Formula, Symmetry, Case, Method, Remark, ΔHf [eV atom⁻¹], experiment
Re1 S4 W1, P6̄m2, -, PBE+D3(BJ), -, -0.7, -
Ge2 Pb1 Sn1, P3m1, -, PET-OMat-S (machine-learned potential), -, 0.1, -
Pb2Cd2SnS5, R3m, -, TPSS, doubtful: it includes the strain energy of another functional's geometry, -0.5, -
ordered Zr₀.₅Ti₀.₅N, R3̄m, -, r2SCAN meta-GGA, -, -1.9, -
MnNiO2, P4/mmm, -, DFT (PBE), -, -1.0, -
β-quartz GeO₂, -, -, DFT (PBEsol), -, -1.6, "GeO2 (hexagonal, P3121): formation enthalpy = -558.35 kJ/mol, or -1.929 eV/atom (298 K)"
Co1 Cu1 Pt1, I4mm, -, r2SCAN meta-GGA, -, 0.0, -
ZrTiO4, P21/m, -, RPBE, doubtful: it relaxed to a cell whose proportions differ from the given one's by over 8%, -3.1, ZrTiO4 (Pbcn): formation enthalpy = -2024.1 kJ/mol (298 K)
ordered W₀.₅Mo₀.₅S₂, Pm, -, DFT-LDA, -, -0.9, -
stannite Cu₂HgSnSe₄, -, -, TPSS, doubtful: it includes the strain energy of another functional's geometry, -0.2, -
ordered ZrSn₀.₅Si₀.₅O₄, Pmmm, -, DFT (PBEsol), -, -2.7, -
α-LiAlO2, R-3m, -, r2SCAN+D4, -, -3.0, "LiAlO2 (P41212): formation enthalpy = -1190 kJ/mol (298 K, Kubaschewski's thermochemical tables)"
Au1 Ni1 Zn2, Fm3̄m, -, PW91, -, -0.2, -
Al1 Mg2 O6 Ta1, P4/mmm, -, DFT (PBE), -, -2.5, -
Ba1 N2 Si1, R3m, -, DFT-LDA, doubtful: it includes the strain energy of another functional's geometry, -0.6, -
La1 N4 Sc3, Cmmm, "Imma chemical order, 42% hetero-pairs", DFT (PBEsol), doubtful: it includes the strain energy of another functional's geometry, -2.0, -
ordered Sc₀.₆In₀.₂Al₀.₂N, C2/m, -, PET-OMat-S (machine-learned potential), -, -1.3, -
ordered Zr₀.₅Ti₀.₅Si, Pmc2₁, -, revTPSS, doubtful: it includes the strain energy of another functional's geometry, -0.9, -
cubic perovskite CsCaF₃, -, -, PET-MAD-S 1.6 (machine-learned potential), -, -3.8, -
Hg1 Pb1 S1 Se1, P3m1, -, DFT-LDA, -, -0.3, -
O2 Pb1 S1 Ti1, Pmm2, -, DFT (PBE), doubtful: it includes the strain energy of another functional's geometry, -1.8, -
In1 Sc1 Sn2, Fm3̄m, -, PET-OMAD-S (machine-learned potential), -, -0.1, -
Al2 La1 Lu1 O6, I4̄2m, -, r2SCAN+D3(BJ), doubtful: it includes the strain energy of another functional's geometry, -3.7, -
ordered PbS₀.₅Se₀.₅, Pmmn, -, DFT (PBEsol), -, -0.5, -